According to hybrid DFT (HSE06), LaLu3Al4O12 (space group Im-3m) has a volume of 10.0 Å³/atom.

According to DFT (PBEsol), Cu4AuSn (space group C2) has a volume of 14.0 Å³/atom.

At the DFT (r2SCAN) level, CdZn4O5 (space group I4/mmm) shows a volume of 10.6 Å³/atom.

According to HISS, Ti2NiAl3 (space group P6_3/mmc) (remark: doubtful) has a volume of 14.7 Å³/atom.

At the DFT (r2SCAN) level, Rh4Co (space group I4/m) shows a volume of 13.3 Å³/atom.

Experiment gives LiO2Cl (P42/ncm) a volume of 14.35 Å³/atom (293 K, diffraction). At the rev-vdW-DF2 level, LiO2Cl (space group P42/ncm) shows a volume of 14.0 Å³/atom.

According to DFT (PBEsol), Fe4Pt2Pd2Ni (space group C2/m) has a volume of 13.0 Å³/atom.

At the EAM (force field) level, AuCd-type MoPt shows a volume of 16.0 Å³/atom.

At the DFT (r2SCAN) level, HgN2 (space group C2/m) shows a volume of 26.3 Å³/atom.

According to DFT (PBEsol), GeSi5 (space group P2/c) has a volume of 20.5 Å³/atom.

At the DFT (r2SCAN) level, Cu5GaAl2 (space group I4/mmm) shows a volume of 12.5 Å³/atom.

According to PET-OMAD-S (machine-learned potential), Y6As4PBi (space group C2/m) has a volume of 24.5 Å³/atom.